Computed values

compound & space group & case & theory & calculated band gap [eV] & lab value \\
\hline
cobalt monoboride & Cmcm & +2.25% shear, axes [010] and [100] & LDA & 0.00 & unstrained CoB (Pnma): band gap 0 eV (a metal, no gap) \\
Zn4HgTe5 & R3m & - & LDA & 0.64 & - \\
chalcopyrite zinc tin nitride & - & at a pressure of 7.5 GPa & evGW0@r2SCAN & 1.15 & - \\
Er$_{2}$SbSe & R$\bar{3}$m & - & HSE06 & 0.00 & - \\
AgAlSiS$_{4}$ & I$\bar{4}$ & (001) biaxial strain, ε = -0.5% & HSE06 & 4.05 & - \\
LaAt3 & Cmcm & - & DD-r2SCANH & 2.61 & - \\
zinc metagermanate & R$\bar{3}$ & in the ZnSnO$_{3}$ lattice & r2SCAN & 1.75 & - \\
Bi$_{2}$ZrO$_{5}$ & Cmc2$_{1}$ & in the Bi$_{2}$TiO$_{5}$ lattice & LDA & 2.13 & - \\
ordered Mg$_{0.5}$Cd$_{0.5}$S & R3m & - & r2SCAN & 2.42 & - \\
Co$_{4}$NbV$_{3}$ & I4/mmm & - & HSE06 & 0.00 & - \\
CaInSeS & R3m & - & r2SCAN & 0.00 & - \\
ordered Ba$_{0.5}$Ca$_{0.5}$F & R$\bar{3}$m & uniaxially strained by +1.6% along [11$\bar{2}$0], zero transverse strain & HSE06 & 0.00 & - \\
In3Ga3Al2Sb8 & R3m & - & HSE06 & 0.42 & - \\
PdSiS$_{3}$ & C2/m & - & LDA & 1.05 & - \\
Sc$_{2}$Ru$_{4}$BCSi$_{2}$ & Amm2 & in the Sc$_{2}$Co$_{4}$BCSi$_{2}$ lattice & r2SCAN & 0.00 & - \\
ZnBi2F8 & C2/m & - & evGW0@PBEsol & 7.52 & - \\
PbSc$_{2}$RuO$_{6}$ & R3 & (0001) biaxial strain, ε = -1% & PBEsol & 0.00 & - \\
Cu$_{2}$TeBr$_{6}$ & R$\bar{3}$ & uniaxial strain ε = +2.4% along [1$\bar{1}$00] & r2SCAN+D3(BJ) & 1.37 & - \\
ordered GaAs$_{0.8}$Sb$_{0.2}$ & I$\bar{4}$ & in the In$_{5}$As$_{4}$Sb lattice & HSE06 & 0.00 & - \\
Mg4ZnO5 & R-3m & at 3 GPa & HSE06 & 5.44 & - \\
Cd4Bi2O & I4/mmm & - & TASK & 0.00 & - \\
IrNiCu & I4mm & at a pressure of 7.5 GPa & PBEsol & 0.00 & - \\
CuAu-ordered copper indium telluride & - & - & MS2 & 0.15 & CuInTe2 (I-42d): band gap 0.95 eV \\
SnMo$_{3}$S$_{2}$Se$_{6}$ & P3m1 & - & HISS & 0.00 & - \\
SnZnTe$_{2}$ & P3m1 & - & HSE06 & 0.54 & - \\
hafnon (hafnium silicate) & - & uniaxial strain ε = -1% along [110] & TASK & 6.80 & unstrained HfSiO4 (amorphous): band gap 6.0 eV \\
Sn$_{2}$Ge$_{5}$Pb & R3m & - & r2SCAN & 0.00 & - \\
VMo$_{3}$N$_{4}$ & P$\bar{6}$m2 & - & LDA & 0.00 & - \\
CsTlHgS$_{2}$ & P2/c & - & DSH+SOC & 2.77 & - \\
zinc-blende GaN & F-43m & - & evGW0@r2SCAN & 3.20 & band gap 3.28 eV \\
Rb$_{2}$SeCl$_{4}$I$_{2}$ & I4/m & - & HSE06 & 2.20 & - \\
Pb$_{4}$CdSTe$_{4}$ & R3m & - & PBE0 & 1.52 & - \\